{"compound": "Ga2MgSiN4 (110) surface", "space_group": "Pmn21", "system": "against: TiO2", "method": "band alignment (HSE06, as a correction to r²SCAN+rVV10)", "remark": "about 0.8 eV more on a face of like energy", "energy barrier for hole transfer from rutile-phase TiO2 calculated with HSE06 [eV]": -2.33, "limiting carrier injection barrier from rutile TiO2 (HSE06) [eV]": -2.33}
{"compound": "Al8Fe4Hf", "space_group": "I4/mmm", "method": "r²SCAN", "volume per atom [Å³/atom]": 14}
{"compound": "ScSi2", "space_group": "Cmcm", "measured": "ScSi2 (P6/mmm): volume 14.97 Å³/atom (diffraction)", "method": "r²SCAN", "volume per atom [Å³/atom]": 17}
{"compound": "SnGeO4", "space_group": "P21/c", "method": "r²SCAN", "bulk modulus K [GPa]": 222}